Calculated properties

Mg4STe3 (space group P3m1); GAM; mean atomic volume: 32 Å3/atom
WNi2 (space group Cmcm), +1% (001) biaxial strain; MACE-MPA-0 (machine-learned potential); mean atomic volume: 13 Å3/atom
Sb2Ga2SSe5 (space group Cm), -0.75% uniaxial strain along [001]; rev-vdW-DF2; mean atomic volume: 24 Å3/atom
LuCo5 (space group P6/mmm); DFT-r2SCAN; mean atomic volume: 13 Å3/atom
ZnTiN2 (zinc titanium nitride) (space group I41/amd); DFT-r2SCAN; mean atomic volume: 10 Å3/atom
ferroelectric orthorhombic hafnium(IV) oxide, uniaxially strained by -1.5% along [001]; DFT-PBEsol; mean atomic volume: 11 Å3/atom [observed: unstrained HfO2 (P21/c): volume 11.53 Å³/atom (diffraction)]
SrTl2As2 (space group R-3m); DFT (LDA); mean atomic volume: 29 Å3/atom
CaSiF6 (calcium fluosilicate) (space group R-3), uniaxially strained by +2% along [0001]; DFT-HSE06 (remark: doubtful: the pseudopotential, basis or grid may have caused an error); mean atomic volume: 15 Å3/atom
YSc2InN (space group P4/mmm); mBEEF; mean atomic volume: 19 Å3/atom
TlScF6 (space group R-3); DFT-r2SCAN; mean atomic volume: 15 Å3/atom
ordered Ga0.625Al0.375As (space group Cm), under an applied pressure of 8 GPa; GFN1-xTB (tight binding); mean atomic volume: 21 Å3/atom
C12H11Cl3CoN6 (space group P-1), under an applied pressure of 0.5 GPa; r2SCAN+rVV10; mean atomic volume: 11 Å3/atom [observed: C12H11Cl3CoN6 (P-1) at ambient pressure: volume 11.87 Å³/atom (100 K, diffraction)]
InN (indium mononitride) (space group F-43m), under an applied pressure of 10 GPa; TM; mean atomic volume: 15 Å3/atom [observed: InN (P63mc) at ambient pressure: volume 15.39 Å³/atom (diffraction)]
AgCa2AlTe4 (space group I-42m); DFT (LDA); mean atomic volume: 35 Å3/atom
SrMoWS6 (space group C2); DFT-HSE06; mean atomic volume: 24 Å3/atom
AuSnSb (space group F-43m); DFT-PBEsol; mean atomic volume: 25 Å3/atom
SnTaO3 (space group C2), +1.6% (100) biaxial strain; DFT-PBEsol; mean atomic volume: 17 Å3/atom [observed: unstrained SnTaO3 (Pm-3m): volume 11.68 Å³/atom (diffraction)]
AuCo2Sn2 (space group Pmma); DFT-r2SCAN; mean atomic volume: 16 Å3/atom
CsY2TlTe4 (space group P-6m2); DFT-PBEsol; mean atomic volume: 35 Å3/atom
WPtS3Te (space group P3m1); BEEF-vdW; mean atomic volume: 23 Å3/atom
CS2 (carbon bisulfide) (space group P42/mnm), under an applied pressure of 2 GPa; rev-vdW-DF2; mean atomic volume: 22 Å3/atom
ZnC2N2S2 (space group C2/c); DFT-PBEsol; mean atomic volume: 17 Å3/atom
Mo2WCo5Ni4 (space group Pmm2), under an applied pressure of 2 GPa; DFT-PBEsol; mean atomic volume: 11 Å3/atom
ordered Cd0.75Mg0.25S0.5Se0.5 (space group Cmmm); MACE-MPA-0 (machine-learned potential); mean atomic volume: 22 Å3/atom